First-principles data

Task: estimate the DFT-PBEsol result for BiCs₂SbS₄ (space group R3m, #160) (2 + 2 superlattice).
Answer: formation energy -0.8 eV/atom

Task: estimate the r²SCANh result for Hg₂ZnSSe₂ (space group Cmc2₁, #36).
Answer: computed band gap 0.7 eV

Task: estimate the MS-PBEl result for CuPrO₃ (space group R3̄c, #167).
Answer: density of states within about 0.4 eV of the Fermi level 0.879 states/eV per atom, spin polarisation near the Fermi level 66.82 % and largest spin moment on one atom 1.645 μB

In experiments on ZrB2 (P6/mmm), the formation enthalpy is -323 kJ/mol (298 K, oxygen bomb calorimetry).
Q: What does DFT-PBEsol give for AlB2-type ZrB₂ (space group P6/mmm, #191)?
A: The formation energy is -1.1 eV/atom.

Task: estimate the DFT-HSE06 result for CuHg2BSe2S2 (space group C2) (1 + 1 superlattice).
Answer: median energy of the optical transitions 4.326 eV

Task: estimate the r²SCAN+D3(BJ) result for NbWSe₄ (space group P6̄m2, #187).
Answer: density of states within about 0.4 eV of the Fermi level 0.395 states/eV per atom

Task: estimate the r²SCAN+rVV10 result for YNi2SiGe (space group Pma2) (2 + 2 superlattice).
Answer: formation energy -0.8 eV/atom

Q: What does DFT-HSE06 give for Ga₈La₂MgCa (space group P4̄m2, #115) (2 + 2 superlattice)?
A: The volume is 21 Å³/atom.

Q: What does RPA@PBEsol give for CrFeIr2 (space group Pmm2) (remark: doubtful: it includes the strain energy of another functional's geometry)?
A: The formation energy is -0.2 eV/atom.

Task: estimate the DFT-r2SCAN result for Cr₂B (space group I4/mcm, #140).
Answer: formation energy -0.2 eV/atom

Task: estimate the SevenNet-l3i5 (machine-learned potential) result for Mg2Y3Al (space group P-3m1).
Answer: formation energy -0.2 eV/atom

Q: What does DFT (LDA) give for a 2D sheet of LuOBr (two layers, parallel, Br over Br)?
A: The electron affinity is 3.7 eV.

Task: estimate the DFT-HSE06 result for CuAuCs₂TeSe (space group C2/m, #12) (2 + 2 superlattice).
Answer: volume 42 Å³/atom

Q: What does DFT (LDA) give for GaInO2 (space group R-3m)?
A: The computed band gap is 0.0 eV.

Q: What does PBEsol+SOC give for GdYIn2Al4 (space group P4/mmm) (1 + 1 superlattice)?
A: The density of states within about 0.4 eV of the Fermi level is 0.443 states/eV per atom, the largest spin moment on one atom is 6.759 μB and the largest orbital moment on one atom, in size is 0.044 μB.

Q: What does DFT-PBEsol give for AlNi₂ZrY (space group Imm2, #44)?
A: The density of states within about 0.4 eV of the Fermi level is 0.912 states/eV per atom.

Task: estimate the RPA@PBEsol result for Mn2FeAl (space group P4/mmm) (remark: doubtful: it includes the strain energy of another functional's geometry).
Answer: formation energy -0.1 eV/atom

Q: What does SevenNet-0 (machine-learned potential) give for Na2NbCl2Br4 (space group C2/m)?
A: The volume is 32 Å³/atom.

Q: What does rev-vdW-DF2 give for a 2D sheet of Ge₂SeTe (two layers, parallel, Se over a deeper Ge)?
A: The lattice constant a is 3.973 Å, the mean distance to the nearest neighbour is 2.698 Å, the height between the outermost atoms is 12.65 Å and the spacing of the two layers' centres is 7.449 Å.

Task: estimate the DFT-r2SCAN result for RuNiSrSiGe (space group Imm2, #44) (3 + 3 superlattice).
Answer: density of states within about 0.4 eV of the Fermi level 0.402 states/eV per atom

Task: estimate the MACE-MPA-0 (machine-learned potential) result for K₆OS₂ (space group P3̄m1, #164).
Answer: formation energy -1.0 eV/atom

Task: estimate the HSE06+D3 result for a 2D sheet of VSe₂H (two layers, parallel, Se over V).
Answer: electron affinity 4.1 eV

Q: What does rMS-RPBEl give for MoY₂O₂ (space group I4/mmm, #139)?
A: The largest spin moment on one atom is 3.018 μB.

Q: What does PET-MAD-S 1.6 (machine-learned potential) give for Zr₂Hf₂CN₂ (space group I4̄m2, #119) (1 + 1 superlattice)?
A: The shear modulus (Hill average) is 138.1 GPa, the Young's modulus (Hill average) is 331.0 GPa, the elastic constant C11 is 390.2 GPa, the elastic constant C12 is 72.08 GPa, the elastic constant C13 is 81.83 GPa and the elastic constant C33 is 394.4 GPa.